hexagonal MoS₄Ta (P6̄m2, No. 187) (+1.2% equibiaxial strain in (0001)) was studied in PBE+D3(BJ), where its volume equals 18 Å³ per atom.
rhombohedral MgO₃Zn₂ (R3, No. 146) was studied in PBEsol, where its volume equals 12 Å³ per atom.
Within optB88-vdW, trigonal ordered HfSe₀.₅Te₁.₅ (P3m1, No. 156) is found to have a volume of 30 Å³ per atom.
WMn2Sn (Fm-3m) (+3.6% biaxial strain in the (001) plane) was studied in PBE, where its volume equals 15 Å³ per atom. Experimentally, unstrained WMn2Sn (Fm-3m) has a volume of 15.75 Å³/atom (diffraction).
orthorhombic Co₂Si₆Zr (Immm, No. 71) was studied in PBEsol, where its volume equals 14 Å³ per atom.
Within SevenNet-l3i5 (machine-learned potential), hcp cobalt (starting from the P3̄m1 structure) is found to have a volume of 11 Å³ per atom. Measurements on Co (P63/mmc) find a volume of 11.08 Å³/atom (diffraction).
InGa3Al3Sb7 (Cm) was studied in PET-OMAD-S (machine-learned potential), where its volume equals 30 Å³ per atom.
Cu4BiAs3S4 (Pm) (+1.6% biaxial strain in the (001) plane) was studied in SevenNet-l3i5 (machine-learned potential), where its volume equals 21 Å³ per atom.